First-principles data

At the DFT (r2SCAN) level, Mo3Te4 [R-3] shows a volume of 26 Å3/atom. In experiments on Mo3Te4 (R-3), the volume is 24.94 Å³/atom (293 K, diffraction).

According to DFT (r2SCAN), triclinic CoCu3Si8P12 [P1] has a maximum magnetic moment on an individual atom of 1.53 μB, a magnetization of 0.00 T and an E(lowest non-FM order) − E(FM) of -20 meV per magnetic atom.

According to DFT (r2SCAN), orthorhombic titanium aluminum silicide Ti2AlSi3 [Amm2] has an average surface energy of the equilibrium crystal shape of 1.78 J/m^2, a fractional area of the dominant set of symmetry-equivalent faces on the Wulff polyhedron of 34.5 %, an equilibrium crystal shape (ECS) flatness of 1.05, an elongation of the equilibrium crystal shape of 1.1, a degree of sphericity of the equilibrium crystal habit of 0.95 and an E_f of a 5 nm nanoparticle of -0.348 eV per atom.

At the r2SCAN+rVV10 level, tetragonal calcium lead telluride CaPbTe2 [I41/amd] shows a static relative permittivity ε_r screening a point charge of 41.4.

At the DFT (r2SCAN) level, the cubic zirconium zinc carbide Zr3Zn3C(1 1 0) surface [Fd-3m] shows a vacuum work function of 3.4 eV.

According to r2SCAN+rVV10, Ti2CuIn [P4/mmm] has a maximum magnetic moment on an individual atom of 0.74 μB, a magnetization of 0.00 T, a spin polarization ratio at the Fermi energy (absolute value) of 0.00 % and an E(lowest non-FM order) − E(FM) of -11 meV per magnetic atom.

At the DFT (r2SCAN) level, a (1 0 -1) slab of monoclinic WNi intermetallic [P21/m] (spin polarization neglected) shows a surface formation energy of 3.0 J/m^2.

At the DFT (r2SCAN) level, hexagonal Zr27PTe26 [P-6m2] shows a bulk elastic modulus of 101 GPa.